First-principles data

NaSm2IrO6 [P21/c] by DFT-r2SCAN (remark: 4f levels left out) → calculated Eg 0.13 eV
AlTa2O6 [P42/mnm] by DFT-r2SCAN → mass per unit volume 8.36 g/cm3, energy relative to competing phases 34 meV per atom, atomisation energy per atom 7.13 eV atom⁻¹
AlWO4 [C2/m] by r2SCAN+rVV10 → G-modulus 154 GPa, E 389 GPa
GaVI3 [R3c] by r2SCAN+rVV10 → site magnetic moment (max.) 2.67 μB, magnetization 0.21 T, min(E_non-FM) − EFM 2 meV per magnetic atom
Li2Ni2Ga3 [R-3m] by DFT-r2SCAN → mass per unit volume 6.40 g/cm3, atomisation energy per atom 3.38 eV atom⁻¹, N(EF) 0.293 per eV per atom
AgAlTe2 [I-42d], interstitial hydrogen (H_i) by r2SCAN+rVV10 → change in total magnetic moment of the cell on adding one H atom 0.00 μB
NaCuTiO3(11-1) [C2/m] by DFT-r2SCAN → E_surf 0.51 J/m2
YF3 [P-3c1] by DFT-r2SCAN → cell volume per atom 11.5 Å3/atom [lab value: YF3 (Pnma): volume = 11.95 Å³/atom (diffraction)]
Tl4CdO3 [R-3m] by DD-r2SCANH with spin-orbit coupling → calculated Eg 1.42 eV
MgHfN2 [P3m1] by DFT-r2SCAN → G-modulus 76 GPa, E 199 GPa
CO2 [P42/mnm] by r2SCAN+rVV10 → mass per unit volume 1.81 g/cm3, energy relative to competing phases 9 meV per atom, atomisation energy per atom 5.84 eV atom⁻¹ [lab value: CO2 (solid, Pa-3): density = 1564 kg/m³ (194.75 K, solid at sublimation point)]
SrY2Ge4O12(221) [P4/nbm] by DFT-r2SCAN → E_surf 1.14 J/m2
Ta3SbO9 [P21/m] by DFT-HSE06 → calculated Eg 3.70 eV
Be11GeSe12(10-10) [P-31m] by DFT-r2SCAN → E_surf 0.04 J/m2
ZrMnGe [Pnma], (101) surface by DFT-r2SCAN → E_surf 2.01 J/m2
Pb2Hf3O8 [C2/m] by DFT-r2SCAN → formation energy from the elements -2.94 eV atom⁻¹